Computed values

formula, space group, system, lab value, functional, remark, result
wurtzite CdS, -, -1% strain applied along the [0001] axis, "unstrained CdS (greenockite, P63mc): band gap 2.4 eV", B3PW91, -, computed minimum vertical band gap 2.542 eV
AlPO4, I-4, -, -, DFT-HSE06, -, computed minimum vertical band gap 7.659 eV
Mo2W2Se7S, Cm, -, -, rVV10, -, computed minimum vertical band gap 1.014 eV
Al5As2Sb3, R3m, -, -, MN15, -, computed minimum vertical band gap 2.689 eV
scheelite-type YVO4, I41/a, "+2% uniaxial strain along [001], other dimensions held", unstrained YVO4 (I41/amd): optical gap 4.0 eV (approximate absorption edge), PBE0, -, computed minimum vertical band gap 5.155 eV
Zn2SSe, P3m1, at p = 1 GPa, -, DFT-HSE06, -, computed minimum vertical band gap 2.741 eV
ZrTeS4, P2/m, "+5.4% shear, axes [100] and [010]", -, SOGGA11-X, -, computed minimum vertical band gap 3.075 eV
In2Al2AsSb3, P-4m2, -, -, DFT-r2SCAN, -, computed minimum vertical band gap 0.717 eV
BaSrCa2P2O, I4mm, -, -, DFT-HSE06, -, computed minimum vertical band gap 1.486 eV
AlN, R3m, "+1.6% uniaxial strain along [0001], other dimensions held", "AlN (F-43m): smallest direct gap 5.93 eV (film, spectroscopic ellipsometry)", DFT-r2SCAN, -, computed minimum vertical band gap 4.779 eV
zinc-blende MgSe, F-43m, -, "band gap 4.05 eV (zinc blende, 300 K)", SOGGA11-X, -, computed minimum vertical band gap 5.577 eV
Al5AsSb4, Imm2, -, -, HSEsol, -, computed minimum vertical band gap 1.522 eV
Ag2ZnGeS4, I-42m, -, band gap 2.5 eV (tetragonal), DFT-HSE06, -, computed minimum vertical band gap 1.787 eV; hole conductivity effective mass (directional harmonic mean) 0.465 m_0
LiMgZrAu, F-43m, -, -, GW (G₀W₀@PBEsol), -, computed minimum vertical band gap 0.662 eV
CsC2O2, C2/m, +2.4% strain applied along the [010] axis, -, N12-SX, -, computed minimum vertical band gap 4.354 eV
GeSi5N8, F-43m, at 4 GPa, -, rSCAN, -, computed minimum vertical band gap 4.193 eV
chalcopyrite ZnSiSb2, -, +1% (100) biaxial strain, -, DFT-HSE06, -, computed minimum vertical band gap 1.210 eV; energy relative to the unstrained structure 1.588 meV atom⁻¹; ⟨σ_∥⟩ (tension positive) 0.910 GPa
Sn2PbSi5, P-42m, -0.75% strain applied along the [001] axis, -, DFT-r2SCAN, doubtful: the gap is so narrow that the bands may be crossed or inverted, computed minimum vertical band gap 0.158 eV
CsNaHgS2, I-4m2, -, -, mBJ, -, computed minimum vertical band gap 1.863 eV
CaZn2O3, P63mc, -, -, DD-r2SCANH, -, computed minimum vertical band gap 3.959 eV
BaNaN, I4mm, -, -, DFT-r2SCAN, -, computed minimum vertical band gap 0.701 eV
SrCaAl2Si2O8F2, C2, -, -, evGW0@r2SCAN, -, computed minimum vertical band gap 8.389 eV
Bi2O2S, P-3m1, -, -, DFT-HSE06, -, computed minimum vertical band gap 2.865 eV
Sc6WO12, R-3, -, -, TPSSh, -, computed minimum vertical band gap 4.404 eV
CdSnGeO4, Pmc2_1, -, -, r2SCAN0, -, computed minimum vertical band gap 2.596 eV
Cs2FeCdC6N6, Fm-3m, at p = 2 GPa, -, DFT-HSE06, -, computed minimum vertical band gap 6.008 eV
Sn3SbO4F3, R3, -, -, DFT-HSE06, -, computed minimum vertical band gap 4.034 eV; hole conductivity effective mass (directional harmonic mean) 3.360 m_0
half-Heusler LuNiSb, F-43m, -, -, WC, -, computed minimum vertical band gap 1.251 eV
GeSi3C3Sn, Cm, +1% (010) biaxial strain, -, DFT-HSE06, -, computed minimum vertical band gap 0.790 eV
K2ZnO2, Ibam, -, -, LDA (VWN), -, computed minimum vertical band gap 2.017 eV
CsPbBr3, Cmcm, "+3.6% biaxial strain in the (010) plane, other dimensions held", -, DFT-HSE06, -, computed minimum vertical band gap 3.683 eV
Be2SnGeP4, I-4, -1.5% (001) biaxial strain, -, DD-RSH-CAM, -, computed minimum vertical band gap 1.824 eV